First-principles data

optB88-vdW gives a (0001)-oriented surface of trigonal lutetium trifluoride [P-3c1, no. 165] (3.4 Å film) a conduction band minimum below the vacuum level of 2.8 eV.
revPBE gives TiS2 [I-42d] (remark: doubtful: the cells may differ in a second way, such as a distortion that only some of them made, so their differences needn't come from the stated change) a calculated electronic band gap of 1.4 eV. Experiment gives TiS2 (P-3m1) a band gap of 0.3 eV (give or take 0.1, an indirect gap, at an unstated temperature, by angle-resolved photoemission, on a nearly stoichiometric sample).
DFT (PBE) predicts that a (10-10)-oriented surface of wurtzite indium(III) phosphide (7.2 Å film) has a conduction band minimum below the vacuum level of 4.2 eV. As measured, InP (F-43m) has an electron affinity of 4.4 eV (approximate value).
HSE03 gives a neutral O vacancy (site 8 of 8) in Ba4FeNiO8 [Pc] (28-atom cell) a net μ_spin per cell of 12 μ_B and a largest single-site spin moment (m_max) of 2.994 μ_B.
DFT (PBEsol) predicts that LaBiPb2 [P4/mmm] (remark: doubtful) has an electronic density of states near the Fermi level (within about 0.4 eV) of 0.654 states/eV per atom.
DFT (PBEsol) gives a (010)-oriented surface of orthorhombic titania [Pnma, no. 62] (5.7 Å film) an ionisation energy of 7.8 eV. Experiment gives TiO2 (phase not stated) an ionisation energy of 7.3 eV.
DFT (PBE) predicts that a (100)-oriented surface of monoclinic Co2Al3 [C2/m, no. 12] (3.7 Å film) (remark: doubtful: it includes the strain energy of another functional's geometry) has an E_surf of 1.4 J/m2.
Stillinger-Weber (force field) gives a (110)-oriented surface of sphalerite (zinc(II) sulfide) (5.7 Å film) an E_surf of 1.2 J/m2.
DFT (r2SCAN) predicts that a (100)-oriented surface of t-zirconium oxide (9.0 Å film) has a mean NN distance of 2.058 Å, a distance between the top and bottom atomic planes of the slab of 7.326 Å and a smallest interatomic separation of 2.014 Å.
DFT (PBE) gives cubic Zr2AuSe4 [Fd-3m, no. 227] (remark: doubtful: it includes the strain energy of another functional's geometry) a formation enthalpy of -1.0 eV per atom.
SevenNet-l3i5 (machine-learned potential) gives rhombohedral AlInO3 [R3c, no. 161] a polycrystalline transverse sound velocity of 3.924 km s⁻¹ and a θ_D from elastic constants of 592.5 K.
WC gives the V_C (q = 0) defect in monoclinic calcium cyanamide [C2/m, no. 12] (under -0.5% of biaxial strain in the (0001) plane, 32-atom cell, from the pure elements) (remark: doubtful: it includes the strain energy of another functional's geometry) an E_f of 3.0 eV.
SevenNet-0 (machine-learned potential) predicts that orthorhombic ZrTiNbN3 [Imm2, no. 44] (remark: without LO-TO splitting) has a highest optical phonon frequency at Γ of 462 cm^-1.
DFT (PBEsol) predicts that the (10-10) surface of RhCo2 [P-3m1] (4.5 Å film) (remark: doubtful: it includes the strain energy of another functional's geometry) has an E_surf of 2.9 J/m2.
DFT (r2SCAN) predicts that PtNiSiGe [P21] has an electronic density of states near the Fermi level (within about 0.4 eV) of 0.313 states/eV per atom.
DFT (PBEsol) gives a (001)-oriented surface of wilkmanite (trinickel tetraselenide) [C2/m, no. 12] (5.3 Å film) a mean NN distance of 2.208 Å, a distance between the top and bottom atomic planes of the slab of 4.471 Å and a smallest interatomic separation of 2.166 Å.
DFT (PBEsol) predicts that the Mo_Ta defect in 6H-Ba4Ta2O9 [P63/m, no. 176] (1 in 4) has a lattice parameter a of 6.035 Å, a c-axis lattice parameter of 16.37 Å, a mean dopant-site bond length (CN = 3) of 1.863 Å and a per-atom volume change ΔV/V_0 of -0.846 %.
DFT (PBE) predicts that ellisite (Tl3AsS3) [R3m] has a formation enthalpy of -0.3 eV per atom.
HSEsol gives PbBiFeTiO6 [Imm2] a largest single-site spin moment (m_max) of 4.120 μ_B.
DFT (r2SCAN) gives a neutral Si vacancy in Si2N2O [Cmc21] (30-atom cell) an average displacement of first-nearest-neighbor atoms away from the defect site of 0.139 Å and a largest displacement of a host atom of 0.367 Å.
DFT (r2SCAN) predicts that a (110)-oriented surface of orthorhombic Cs2Pt3S2Se2 [Fmm2, no. 42] (11.2 Å film) (remark: doubtful: it includes the strain energy of another functional's geometry) has an E_surf of 0.8 J/m2.
DFT (PBEsol) predicts that the C_N defect in hexagonal HfNbN2 [P-6m2, no. 187] (1 in 18) has a lattice parameter a of 3.030 Å, a c-axis lattice parameter of 5.479 Å, a mean dopant-site bond length (CN = 6) of 2.214 Å and a per-atom volume change ΔV/V_0 of 0.322 %.
MS2 predicts that the F_O defect (site 3 of 4) in a sheet of copper gallium oxide (25% F) has an electronic density of states near the Fermi level (within about 0.4 eV) of 0.293 states/eV per atom.
DFT (PBEsol) predicts that a (001) thin film of yttrium monosulfide (about 11 Å thick, with Gd for the outermost Y) has a mean NN distance of 2.696 Å, a thickness between the outermost atoms of 8.503 Å and a substituent–host nearest-neighbor distance in the film of 2.657 Å.